Computed values

r2SCAN predicts that Li₃VO₄ in P-43m has a heat of formation of -2.53 eV/atom.

r2SCAN gives ScIr₃Al₂ in P-3m1 a cell volume per atom of 14.4 Å3/atom.

HSE06 gives Rb₂AgBiBr₆ in Fm-3m a heat of formation of -1.19 eV/atom.

r2SCAN gives Hf4SnB2Te in P-6m2 a net spin moment of 0.00 μB/atom.

r2SCAN predicts that CrNiRh in Imm2 has a heat of formation of -0.04 eV/atom.

HSE06 predicts that KAlMo₂O₈ in P-3m1 has a calculated bandgap of 5.42 eV.

r2SCAN+U predicts that gamma-MnO(OH) in P2₁/c has a calculated minimum vertical gap between the valence and conduction bands of 1.52 eV.

r2SCAN+U gives NaVW₂O₈ in P2 a cell volume per atom of 11.4 Å3/atom.

r2SCAN predicts that Ba₂Cr₂N₅ in I2₁3 has a mass per unit volume of 4.99 g/cm^3, an E_hull (compound itself excluded from the hull) of 100 meV/atom, a cohesive energy per atom of 4.69 eV/atom and a total DOS at the Fermi energy of 0.36 per eV per atom.

r2SCAN+rVV10 gives KLuAgTe₄ in P4/nmm a net spin moment of 0.00 μB/atom.

r2SCAN predicts that Pa₂Ru₃Os₃B₄ in P6/mmm has a mass per unit volume of 14.48 g/cm^3, an E_hull (compound itself excluded from the hull) of 11 meV/atom, a cohesive energy per atom of 7.26 eV/atom and a total DOS at the Fermi energy of 0.60 per eV per atom.

PBE predicts that ordered Rb₀.₅K₀.₅I₀.₅Br₀.₅ in R3m has a heat of formation of -1.63 eV/atom.

PBE predicts that CeRu₂Ag in P4/mmm has a net spin moment of 0.00 μB/atom.

HSE06 gives Li₂Be₂O₃ in I2₁3 a net spin moment of 0.00 μB/atom.

r2SCAN predicts that MgSO₄·H₂O in C2/c has a heat of formation of -1.80 eV/atom. Measurements on it find a formation enthalpy of -382.9 kcal/mol for MgSO4(H2O)1 (298 K, crystalline).

r2SCAN+rVV10 gives CoGe₃Se₈ in P-3m1 a heat of formation of -0.22 eV/atom.

PBE gives Ta₂Si in I4/mcm a net spin moment of 0.00 μB/atom.

r2SCAN predicts that CaCoNi3B in P6/mmm has a calculated bandgap of 0.00 eV.

r2SCAN gives K₂Cd₂BP₃ in Cmcm a cell volume per atom of 27.3 Å3/atom.

r2SCAN+rVV10 predicts that KYZrS₄ in Pmma has a cell volume per atom of 28.2 Å3/atom.

r2SCAN predicts that Sr4Cu5 in P2/m (no spin) has a heat of formation of -0.01 eV/atom.

PBE predicts that V₂NiP in I-4 has a heat of formation of -0.59 eV/atom.

r2SCAN+rVV10 predicts that MnSe in P-3m1 has a cell volume per atom of 24.2 Å3/atom. In the lab, MnSe (P63mc) shows a volume of 24.70 Å³/atom (diffraction).

r2SCAN predicts that CaIn₂Te₄ in Cccm has a calculated bandgap of 1.15 eV.

PBE gives Mg₂MnH₇ in Fmm2 a calculated minimum vertical gap between the valence and conduction bands of 1.83 eV.

r2SCAN predicts that W₂Co₃Be in Cmcm (non-spin-polarized) has a cell volume per atom of 11.3 Å3/atom.

r2SCAN predicts that KCaNi2H6 in Fm-3m has a cell volume per atom of 8.9 Å3/atom.

r2SCAN gives LaThN₂I in Cmcm a heat of formation of -1.90 eV/atom.

r2SCAN gives MoCrB₄ in R-3m a bulk modulus K of 277 GPa.

r2SCAN gives Ba₄Mg₂O₃N₂ in P-3m1 a mass per unit volume of 5.42 g/cm^3 and a cohesive energy per atom of 4.52 eV/atom.

r2SCAN+D4 gives BiCuSe₂ in Pnma a net spin moment of 0.00 μB/atom.

PBE force theorem, mean field predicts that TiFeSb in F-43m (transition: Curie) has a mean-field Curie temperature from the magnetic force theorem of 424 K.